First-principles data

GaIn2NSb2 (Imm2)
functional: r2SCAN+rVV10
remark: doubtful: it includes the strain energy of another functional's geometry
E_form: 0.03 eV/atom

InAl5N6 (P4/mmm)
functional: PBEsol
E_form: -1.02 eV/atom

InAg (P4/mmm)
functional: r2SCAN
E_form: 0.01 eV/atom

AgLi2P (Cmcm)
functional: PBE
E_form: -0.46 eV/atom

Nb2PbBaO6 (Fm-3m)
functional: PBEsol
E_form: -2.52 eV/atom

ordered HgCaAs0.5Sb0.5 (P4mm)
functional: PET-OMAD-S (machine-learned potential)
E_form: -0.52 eV/atom

EuZnS2 (Pnma)
functional: PBE+U
E_form: -1.64 eV/atom

ordered CoNiGe0.5Si1.5 (Pm)
functional: PBEsol
E_form: -0.55 eV/atom

Co9NbTaTi (P4mm)
functional: PBEsol
E_form: -0.26 eV/atom

Al6AsSb5 (Cm)
functional: PBE+D3
E_form: -0.21 eV/atom

FeSc3C4 (Immm)
functional: PET-OMat-S (machine-learned potential)
E_form: -0.49 eV/atom

WNBr (P-6m2)
functional: rVV10
E_form: 0.21 eV/atom

MoAlN2 (P-3m1)
functional: PBEsol
E_form: -0.88 eV/atom

NiPtFe2 (Pmmm)
functional: PBEsol
E_form: -0.12 eV/atom

Hf4S5Te3 (Pm)
functional: rev-vdW-DF2
remark: doubtful: it includes the strain energy of another functional's geometry
E_form: -1.49 eV/atom

ordered Hf0.25Zr0.25Ti0.5Si2 (Cm)
functional: LAK
remark: doubtful: it includes the strain energy of another functional's geometry
E_form: -0.45 eV/atom

LaRhGe3 (I4mm)
functional: PBEsol
E_form: -0.82 eV/atom

NiTi2ZrSi4 (Pm)
functional: PBEsol
E_form: -0.62 eV/atom

Ge2ScGaTe5 (P3m1)
functional: PBE
remark: doubtful: it includes the strain energy of another functional's geometry
E_form: -0.41 eV/atom

InAu2 (P63/mmc)
functional: r2SCAN
remark: doubtful: it includes the strain energy of another functional's geometry
E_form: -0.11 eV/atom

InKClBr (P4mm)
functional: PBE
remark: doubtful: it includes the strain energy of another functional's geometry
E_form: -1.35 eV/atom

MnCoCS (Pmn21)
functional: MACE-MPA-0 (machine-learned potential)
remark: doubtful: it relaxed to a cell whose proportions differ from the given one's by over 8%
E_form: -0.02 eV/atom

germanium diselenide (GeSe2) (Pa-3)
functional: PET-OMAD-S (machine-learned potential)
remark: doubtful: it includes the strain energy of another functional's geometry
E_form: -0.06 eV/atom
experiment: GeSe2 (phase not stated): formation enthalpy = -93.2 kJ/mol (298.15 K)

manganese disulfide (MnS2) (Fd-3m)
functional: PET-OMat-S (machine-learned potential)
E_form: -0.58 eV/atom
experiment: MnS2 (Pa-3): formation enthalpy = -223.9 kJ/mol (298 K)

AlGaNAs (P3m1)
functional: PET-OMat-S (machine-learned potential)
E_form: -0.26 eV/atom

ordered Hf0.5Ti0.5O2 (Pc)
functional: PBE
remark: doubtful: it includes the strain energy of another functional's geometry
E_form: -3.29 eV/atom
experiment: HfTiO4 (orthorhombic alpha-PbO2 type, disordered, Pbcn): formation enthalpy = -2034 kJ/mol (powder, 298 K, oxide-melt solution calorimetry with tabulated oxide enthalpies)

HfSO5 (Pnma)
functional: PBE
E_form: -2.26 eV/atom

lanthanum ferrite (LaFeO3) (Pm-3m)
functional: PBEsol
E_form: -2.50 eV/atom
experiment: LaFeO3 (Pnma): formation enthalpy = -1351 kJ/mol (compiled experimental thermochemistry)

NbBiBa2O6 (P4/mmm)
functional: BLYP
remark: doubtful: it includes the strain energy of another functional's geometry
E_form: -2.47 eV/atom

Ga4Ge (R-3m)
functional: r2SCAN
remark: doubtful: it includes the strain energy of another functional's geometry
E_form: 0.12 eV/atom

W2S3Se, sheet
functional: PBEsol
E_form: -0.84 eV/atom

FeCoMn (P3m1)
functional: PBEsol
remark: doubtful
E_form: 0.03 eV/atom